Within DFT-LDA, Ag$_3$RbTe$_2$ (P$\bar{3}$m1, trigonal) is found to have an average volume per atom of 32.2 Å^3/atom. As measured, Ag3RbTe2 (C2/m) has a volume of 28.47 Å³/atom (diffraction). EuMn2P2 (P-3m1) was studied in DFT (PBEsol), where its mass density equals 6.586 g cm⁻³, its mean nearest-neighbor separation equals 2.368 angstrom, its cell parameter a equals 3.744 angstrom, its cell length c equals 6.725 angstrom and its average distance from the P site to its 4 nearest neighbors equals 2.262 angstrom. Within optB88-vdW, NbS2 (R-3m) (remark: without LO-TO splitting) is found to have a highest optical phonon frequency at Γ of 384 cm^-1. As measured, NbS2 (3-layer polytype, R3m) has a highest zone-centre phonon of 450 cm⁻¹ (Raman spectroscopy). Within r2SCAN+SOC, NaIrS2 (R-3m) is found to have an average volume per atom of 17.8 Å^3/atom. V$_2$WTaS$_8$ (Pmm2, orthorhombic) (biaxially strained by +2.4% in the (010) plane, cell otherwise fixed) was studied in DFT-LDA, where its density of states N(E) averaged over approximately E$_F$ ± 0.4 eV equals 0.628 states/eV per atom and its largest local magnetic moment (spin contribution) equals 0.050 μ_B. Cd$_2$SrRb$_2$S$_4$ (C2/m, monoclinic) (ε$_{biax}$ = +2% in the (001) plane) was studied in DFT (r2SCAN), where its static k value equals 10.4. Within DFT (r2SCAN), AgTiZr (P4/nmm, tetragonal) is found to have a ρλ figure of merit for c-axis transport of 18.52 10⁻¹⁶ Ω m². Within DFT (r2SCAN), MoNb$_5$ (Cmmm, orthorhombic) is found to have a mass density of 8.838 g cm⁻³, a mean nearest-neighbor separation of 2.806 angstrom, a cell parameter a of 4.615 angstrom, a unit-cell edge length b of 13.95 angstrom, a cell length c of 3.271 angstrom and an avg. 1NN shell distance (Nb site) of 2.941 angstrom. Within hybrid DFT (HSE06), RhNb (P2/m, monoclinic) is found to have a density of states N(E) averaged over approximately E$_F$ ± 0.2 eV of 0.776 states/eV per atom. AgLi$_4$Cl$_5$ (R3m, rhombohedral) (uniaxially strained by -1% along [1$\bar{1}$00]) was studied in optB88-vdW, where its theoretical electronic band gap equals 2.71 eV. Within HSE06+BSE, YCO$_3$F (P$\bar{6}$2m, hexagonal) is found to have an E$_b$ (lowest direct exciton) of 2.373 eV and a n at 589 nm including e–h interaction of 1.848. Within SevenNet-l3i5 (machine-learned potential), Ba2TiSnO6 (Fm-3m) is found to have an average volume per atom of 13.9 Å^3/atom. Within DFT (PBEsol), AgK$_2$OI (P4/mmm, tetragonal) is found to have an average volume per atom of 25.8 Å^3/atom. Within PET-MAD-S 1.6 (machine-learned potential), AgScS$_2$ (P$\bar{4}$2$_1$m, tetragonal) is found to have a G$_{VRH}$ of 36.21 GPa, a Young's modulus (Voigt–Reuss–Hill average) of 92.81 GPa, an elastic modulus C$_{11}$ of 113.9 GPa, an elastic modulus C$_{12}$ of 47.39 GPa, an elastic modulus C$_{13}$ of 50.01 GPa and an elastic modulus C$_{33}$ of 114.2 GPa. 1T-VSe2 (P-3m1) (+1.5% shear strain between [1-100] and [11-20]) was studied in r2SCAN+D3(BJ), where its net spin moment equals 0.36 μB per atom. La3O4I (P4/mmm) was studied in DFT (PBEsol), where its lowest q = 0 optical phonon frequency ν$_{opt}$ (minus sign if imaginary) equals 41.66 cm^-1, its mean clamped-ion dielectric constant equals 4.848, its polarization-averaged long-wavelength refractive index equals 2.202 and its birefringence (n$_e$ − n$_o$) equals -0.162. Al$_2$NiIr$_2$Zr$_3$Mg (Amm2, orthorhombic) was studied in PET-OMat-S (machine-learned potential), where its formation energy equals -0.73 eV/atom. Within BEEF-vdW, Au2P2TeSe3 (P1) is found to have a density of states N(E) averaged over approximately E$_F$ ± 0.2 eV of 0.218 states/eV per atom. Within DFT (r2SCAN), ThNBr (P4/nmm, tetragonal) (ε$_{biax}$ = -1% in the (001) plane) is found to have a lowest q = 0 optical phonon frequency ν$_{opt}$ (minus sign if imaginary) of 71.29 cm^-1. Ca$_4$TeO$_3$ (Pm$\bar{3}$m, cubic) was studied in DFT (r2SCAN), where its formation energy equals -2.19 eV/atom. Within DFT (r2SCAN), Ba2LaRuO6 (R-3) (+1% uniaxial strain along [11-20]) (remark: not the ground state; without LO-TO splitting) is found to have a highest optical phonon frequency at Γ of 736 cm^-1. CaSb$_2$ZrO$_6$ (R3, rhombohedral) was studied in DFT (PBEsol) (remark: without LO-TO splitting), where its highest optical phonon frequency at Γ equals 687 cm^-1. Within MACE-MPA-0 (machine-learned potential), Au$_3$Nb$_4$ (P6/mmm, hexagonal) (cell parameters taken from Nb$_4$Cu$_3$) is found to have a lowest q = 0 optical phonon frequency ν$_{opt}$ (minus sign if imaginary) of -25.16 cm^-1. CuPdRhHf (Pmmm, orthorhombic) was studied in r2SCAN+D3(BJ)-ATM, where its average volume per atom equals 14.7 Å^3/atom.